DFT results

| crystal | symmetry | case | functional | remark | result | experimental value |
|---|---|---|---|---|---|---|
| Si₃GeSn₂ | Imm2 | - | DFT-PBEsol | - | a-axis lattice constant 4.080 angstrom; b-axis lattice constant 4.139 angstrom; c-axis length 17.62 angstrom; ρ_calc 4.401 g/cm³; mean nearest-neighbour (NN) spacing 2.470 angstrom; shortest Si–neighbor distance in the first coordination shell 2.404 angstrom | - |
| ZrPtS₄ | P2/m | - | GW (G0W0@PBE) | doubtful: the step to a band edge, which was taken from another method's bands, may not hold here | calculated band gap E_g 1.25 eV | - |
| In₂NBr | P6̄m2 | - | PET-MAD-S 1.6 (machine-learned potential) | doubtful: it includes the strain energy of another functional's geometry | ΔH_f -0.12 eV atom⁻¹ | - |
| rock-salt SiC | Fm3̄m | - | r²SCAN+D4 | - | calculated band gap E_g 0.00 eV | SiC (4H polytype, P63mc): band gap 3.26 eV |
| SnO₂ | P6₂22 | - | DFT (r2SCAN) | - | electron band mass 0.36 m_0 | SnO2 (rutile, P42/mnm): electron mass 0.24 m_e |
| NaH₄N₃C₃O₄ | P1̄ | - | PBE+D3(BJ) | - | maximum distance from O to its first-shell neighbors 1.259 angstrom | - |
| NaCl-type SmO | - | - | SevenNet-l3i5 (machine-learned potential) | - | cell volume per atom 15.3 Å³/atom | volume 15.52 Å³/atom (diffraction) |
| CdCuO₂ | P4/mmm | - | DFT-PBEsol | - | DOS within ~0.2 eV of E_F 0.582 states/eV per atom; mean magnitude of the group velocity on the Fermi surface 3.526 10⁵ m/s; G_VRH 39.57 GPa; Young's modulus (Voigt–Reuss–Hill average) 109.8 GPa; elastic modulus C11 218.3 GPa; elastic modulus C12 130.3 GPa | - |
| VNbO₄ | I4̄m2 | - | DFT-PBE | - | ΔH_f -2.53 eV atom⁻¹ | - |
| Ni₃Cu₅ | P2/m | (010) in-plane biaxial strain of +0.75% | EAM (force field) | - | energy difference ΔE with respect to the unstrained lattice 1.142 meV per atom; mean in-plane stress (negative in compression) 2.081 GPa | - |
| VHI | P6₃/mmc | - | DFT (LDA) | doubtful: it includes the strain energy of another functional's geometry | ΔH_f 0.15 eV atom⁻¹ | - |
| ordered In₀.₇₅Ga₀.₂₅Se | I422 | (110) in-plane biaxial strain of -2.4% | DFT-PBEsol | - | cell volume per atom 24.6 Å³/atom | - |
| schreibersite (Fe₃P) | - | - | DFT-PBEsol | - | magnetization M 1.30 μB/atom | saturation moment per atom 1.38 μB |
| Hf₂SiN₄ | I4̄2d | - | DFT-PBE | - | cell volume per atom 12.6 Å³/atom | - |
| antifluorite Na2S | Fm-3m | - | DFT (r2SCAN) | - | calculated band gap E_g 3.15 eV | - |
| HfSiC₂ | P6̄m2 | - | DFT (r2SCAN) | doubtful: it includes the strain energy of another functional's geometry | ΔH_f 0.34 eV atom⁻¹ | - |
| wurtzite GaN | P6₃mc | (112̄0) in-plane biaxial strain of -1.2% | Stillinger-Weber (force field) | - | cell volume per atom 11.3 Å³/atom | unstrained GaN (P63mc): volume 11.52 Å³/atom (diffraction) |
| VSn2S6 | P-3m1 | - | DFT (LDA) | - | DOS within ~0.2 eV of E_F 0.296 states/eV per atom; spin polarisation in the vicinity of the Fermi level 81.63 %; maximum site-projected spin moment 1.064 μ_B | - |
| orthorhombic MgSiN2 | Pna21 | +1% uniaxial strain along [100] | SevenNet-0 (machine-learned potential) | - | cell volume per atom 10.9 Å³/atom | - |
| MnNiF₄ | Cmmm | keeping the FeNiF₄ lattice | LAK | - | magnetization M 1.17 μB/atom | - |
| ordered CoGe₀.₂₅Si₀.₇₅ | P2₁ | uniaxial [010] strain of +2.4% | DFT-PBEsol | - | cell volume per atom 11.7 Å³/atom | - |
| FeCo2Ni | C2/m | - | DFT (LDA) | doubtful: it includes the strain energy of another functional's geometry | ΔH_f 0.08 eV atom⁻¹ | - |
| TaSiC2 | P3m1 | +3% biaxial strain in the (0001) plane | DFT-PBEsol | - | cell volume per atom 12.6 Å³/atom | - |
| ordered InP₀.₅As₀.₂₅Sb₀.₂₅ | P4̄m2 | - | hybrid DFT (HSE06) | - | calculated lowest direct band-gap energy E_dir 0.420 eV | - |
| Se | P3121 | - | PBE+D3(BJ) | - | electron band mass 0.09 m_0 | - |
| Cd₇Ge | P4/mmm | - | DFT-PBEsol | - | cell volume per atom 20.9 Å³/atom | - |
| MnC₂O₆ | P2₁/c | FM ordering | PBE+D3(BJ) | - | ΔH_f -1.35 eV atom⁻¹ | - |
| AgHF2 | R-3m | at 12 GPa | DFT-PBEsol | - | cell volume per atom 9.8 Å³/atom | - |
| YScGaN₃ | P3m1 | - | DFT (r2SCAN) | - | electron band mass 0.38 m_0 | - |
| CdSrCuO₃ | Imm2 | - | SevenNet-l3i5 (machine-learned potential) | - | lowest optical phonon frequency at Γ (imaginary shown as negative) -118.2 1/cm | - |
| Ta3NbNi8 | P3m1 | +4.5% shear strain between [0001] and [1-100] | PET-MAD-S 1.6 (machine-learned potential) | - | energy difference ΔE with respect to the unstrained lattice 5.440 meV per atom; shear stress τ 3.082 GPa | - |
| Al2AsSb | P3m1 | -3% biaxial strain in the (0001) plane | DFT-PBE | - | calculated lowest direct band-gap energy E_dir 0.467 eV | - |